## Ag3Cu3Sn2 in P-6m2
MACE-MPA-0 (machine-learned potential) results
atomic volume: 17 Å3/atom

## trigonal Cd2BaP2 in #164, on the lattice of BaCd2As2
HSE results
theoretical E_g^dir: 1.080 eV
experiment: unstrained Cd2BaP2 (P-3m1): band gap 1.46 eV (powder, photoluminescence)

## trigonal AlIn2P2As in #156, -3% biaxial strain in the (0001) plane
AM05 results
theoretical VBM–CBM gap: 0.8 eV

## rhombohedral Bi2Pd4ZrCa in #166, +1% biaxial strain in the (0001) plane
PET-MAD-S 1.6 (machine-learned potential) results
energy difference ΔE with respect to the unstrained lattice: 2.031 meV/atom
half-trace of the in-plane stress tensor (compression negative): 1.569 GPa

## cubic In2O (diindium monoxide) in #224
PET-MAD-S 1.6 (machine-learned potential) results
remark: without LO-TO splitting
highest optical phonon frequency at Γ: 375 cm^-1

## orthorhombic Al3LuLa2O9 in #65
r²SCAN results
atomic volume: 10 Å3/atom

## monoclinic TiVTe4 in #10
rVV10 results
average of the 6 shortest interatomic distances from the Ti site: 2.787 Å

## VMnP in P4/nmm, +3% biaxial strain in the (110) plane, other dimensions held
GGA-PBEsol results
remark: doubtful
electronic DOS in a window of about ±0.2 eV centered on the Fermi energy: 0.846 states/eV per atom
spin polarisation of the electronic states near the Fermi level: -28.81 %
maximum atom-resolved spin moment: 1.664 μ_B

## NaAu2 in Fd-3m, at 7.5 GPa
GGA-PBEsol results
theoretical VBM–CBM gap: 0.0 eV

## tetragonal strontium magnesium tungstate, at 10 GPa
GGA-PBE results
atomic volume: 12 Å3/atom

## spinel MgRh2O4 in Fd-3m, +1% biaxial strain in the (111) plane
GGA-PBE results
theoretical E_g^dir: 1.073 eV

## trigonal Mo5HfCN5 in #156, -1.5% biaxial strain in the (11-20) plane
r²SCAN results
lattice constant a: 2.869 Å
unit-cell edge length c: 16.86 Å
crystallographic density D_x: 10.09 g cm⁻³
mean NN distance: 2.166 Å
min. C–1NN distance: 2.152 Å
longest center-to-vertex distance in the C coordination polyhedron: 2.185 Å